Computed values

L12 TiZn3 in Pm-3m, (111) surface, 11.1 Å film by DFT-PBEsol => work function 3.93 eV
In$_2$PBr(100) surface in Pmn2$_1$, thickness t = 4.1 Å by RPBE => ionization potential 5.11 eV
MgHgZn$_2$S$_4$ in Pm by PET-OMAD-S (machine-learned potential) => energy of mixing from HgZnS2 and MgZnS2 in the R3m structure -0.940 meV/atom
NiAgIn$_3$(11$\bar{2}$0) surface in P3m1, thickness t = 4.6 Å by DFT-PBE => mean distance to the nearest neighbour 2.714 Å, distance between the film's outermost nuclei 2.759 Å, shortest distance between two atoms 2.670 Å
ordered Sn$_{0.5}$Ge$_{0.5}$S in Pmc2$_1$, two-dimensional crystal, 5-layer-thick film by HSE06@PBE (remark: doubtful) => ionization potential 3.79 eV
TaNbAsP in Imm2 by SevenNet-0 (machine-learned potential) => lowest optical phonon at the zone centre (negative if imaginary) 114.2 cm⁻¹
HfSn$_2$S$_5$Se in Cm, two-dimensional crystal, 2-layer-thick film by rev-vdW-DF2 (remark: doubtful) => ionization potential 6.35 eV
CaB$_6$(110) surface in Pm$\bar{3}$m, thickness t = 8.8 Å by DFT-PBEsol => surface energy 3.11 J/m²
Cs$_2$Y$_2$Hg$_2$Se$_3$S$_3$ in Cm by MS2 => theoretical band gap 2.02 eV
NiPt7 in Fmmm, close pair by PET-OMat-S (machine-learned potential) => interaction energy of the pair (negative for attraction) 0.029 eV
InGa$_2$As$_2$Sb in P3m1 by PET-OMAD-S (machine-learned potential) => elastic constant C44 24.93 GPa
MgLa$_2$TiO$_6$(010) surface in P2$_1$/c, thickness t = 5.6 Å by DFT-PBEsol => ionization potential 5.28 eV
chalcopyrite Ga2PAs in I-42d, (110) surface, 9.8 Å film by DFT-r2SCAN => ionization potential 5.35 eV
Ga$_4$Al$_3$As$_7$ in Cm, neutral Al vacancy defect (site 1 of 3), supercell of 42 atoms by DFT-PBE => mean outward shift of the defect site's first shell of neighbours -0.216 Å, largest shift of a host atom 0.284 Å
cubic Laves phase HfZn$_2$, neutral B interstitial, 24-atom simulation cell, Zn-rich chemical potentials by MACE-MPA-0 (machine-learned potential) => defect formation energy 1.54 eV
Janus SnSSe in P3m1 by HSE06@PBE => theoretical smallest direct gap 2.138 eV
AgAl in R$\bar{3}$m by DFT-PBE => density of states within about 0.2 eV of the Fermi level 0.322 states/eV per atom, mean Fermi velocity 10.03 10⁵ m/s
zinc-blende ZnO(110) surface, thickness t = 4.8 Å by PBEsol+D3 => electron affinity 3.87 eV [experiment: ZnO (P63mc): electron affinity = 4.4 eV]
Ge3Si11 in Cm, neutral Ge vacancy (site 3 of 3), 56-atom cell by LAK => theoretical widest gap near the Fermi level 0.294 eV, theoretical gap between filled and empty levels 0.294 eV
RhCo(11$\bar{2}$0) surface in R$\bar{3}$m, thickness t = 3.9 Å by DFT-PBEsol => work function 4.41 eV
zinc-blende GaN(110) surface in F$\bar{4}$3m, thickness t = 11.1 Å by DFT-PBEsol => ionization potential 5.81 eV [experiment: GaN (P63mc): ionisation energy = 7.5 eV (p-type; sum of electron affinity and band gap)]
Sn$_2$Ge$_2$TeS$_5$ in P2$_1$ by GLLB-SC => theoretical band gap 1.91 eV
ordered WS$_{1.5}$Se$_{0.5}$ in Cm, two-dimensional crystal, 2-layer-thick film by PBE+D3(BJ) => mean distance to the nearest neighbour 2.428 Å, height between the outermost atoms 9.492 Å, mean spacing of the layers 6.186 Å
CsRb3IrCuC4 in P3m1 by DFT-PBE (remark: doubtful: it includes the strain energy of another functional's geometry) => energy of formation 0.15 eV per atom
Ruddlesden-Popper Ba$_2$SnO$_4$ by r²SCAN+D3(BJ) => theoretical band gap 3.39 eV
ordered Si$_{0.5}$Ge$_{0.5}$ in Cm by DFT-PBEsol => theoretical widest gap near the Fermi level 0.423 eV, theoretical gap between filled and empty levels 0.423 eV [experiment: Si0.5Ge0.5 (alloy, amorphous): optical gap = 1.43 eV (film, hydrogenated a-Si,Ge:H, about 50 at.% Ge, magnetron sputtered, Tauc plot)]
Ge$_4$Si$_3$C(11$\bar{2}$0) surface in P3m1, thickness t = 9.5 Å by PBE+rVV10L => ionization potential 4.75 eV
ScHfCu$_2$(110) surface in P4/mmm, thickness t = 4.5 Å by DFT-PBEsol => mean distance to the nearest neighbour 2.565 Å, distance between the film's outermost nuclei 2.594 Å, shortest distance between two atoms 2.544 Å
CuZr2 in I4/mmm by MACE-MPA-0 (machine-learned potential) => energy of formation -0.14 eV per atom [experiment: formation enthalpy = -33 kJ/mol (by calorimetry)]
HfGe$_2$SiO$_8$ in P2, neutral Ge vacancy defect (site 1 of 2), supercell of 24 atoms by RPBE => theoretical widest gap near the Fermi level 3.139 eV, theoretical gap between filled and empty levels 0.000 eV
rock-salt ScN(001) surface, thickness t = 4.5 Å by DFT-PBE => electron affinity 2.85 eV
Nb$_2$Ti$_2$CN$_3$ in Cmmm, neutral Ti vacancy defect, 32-atom supercell, referenced to the pure elements by SevenNet-0 (machine-learned potential) => defect formation energy 3.25 eV